Calculated properties

compound; space group; system; method; calculated E_gap [eV]; measured
Ga2InP2Sb; P3m1; -; RPBE; 0.00; -
PdNiGe2; Pmc21; -1.5% biaxial strain in the (001) plane; r2SCAN; 0.00; -
Ga2AlAs3; Imm2; +3% uniaxial strain along [010]; GW (G0W0@PBE); 1.47; -
SrHfBi2Sb4; P4/mmm; external pressure of 3 GPa; PBEsol; 0.00; -
HfZrSnO6; P3m1; -; PBE0; 4.59; -
Cu5NiSn2; Pmm2; -; r2SCAN; 0.00; -
LaY5Ta2O14; C2/m; -; PBE; 3.60; -
ordered Ge0.25Si0.75O2; Cmmm; biaxially strained by +3% in the (001) plane; HSE06@PBE; 5.58; -
CoNi2Cu3; Pmmm; under uniaxial strain of -3% in the [010] direction; LDA; 0.00; -
ordered In0.75Ga0.25P; P-43m; -; WC; 0.73; In0.75Ga0.25P (P63mc): band gap = 1.6 eV (nanostructure, 10 K, photoluminescence assigned to band-to-band emission)
ordered NbW0.5Mo0.5; Pmm2; external pressure of 8 GPa; PBE; 0.00; -
β-Mn2V2O7; C2/m; +2.4% uniaxial strain along [010]; PBE0; 1.92; unstrained Mn2V2O7 (beta, monoclinic thortveitite-like, C2/m): band gap = 1.75 eV (powder, UV-vis diffuse reflectance)
CdGa2Pb2; Cmmm; -; PBE; 0.00; -
GeBiGaSe4; -; sheet; HSE06@PBE; 0.99; -
BaPbZr2O6; Pmm2; -0.8% uniaxial strain along [001]; PBE0@PBE; 5.60; -
cuprite dicopper oxide; -; -; GW (G0W0@PBE); 1.29; band gap = 2.0 eV (bulk)
ordered Mg0.25Cd0.375Zn0.375O; P3m1; under uniaxial strain of -2.4% in the [0001] direction; LDA; 0.32; -
ordered KCl0.75Br0.25; Pmmm; biaxially strained by +2.4% in the (010) plane; HSE06@PBE; 5.98; -
Sn3PbSe2Te2; I4/mmm; biaxially strained by -1.5% in the (001) plane; LDA; 0.00; -
CsCl-type caesium bromide; -; -; PBEsol; 4.43; band gap = 7.3 eV
orthorhombic perovskite sodium trifluorozincate; -; biaxially strained by -1.5% in the (001) plane; HSE06@PBE; 6.42; -
YTaAg3Ga3; P-4m2; +1.5% biaxial strain in the (110) plane; r2SCAN; 0.00; -
cubic lanthanum aluminum oxide; -; -; WC; 3.41; LaAlO3 (amorphous): band gap = 5.6 eV
BZrN2Cl; I-4m2; -; vdW-DF-cx; 2.49; -